DFT-PBE gives tetragonal SiS2 (I-42d) an atomic volume of 23 Å3/atom. In experiments on it, the volume is 21.34 Å³/atom (diffraction).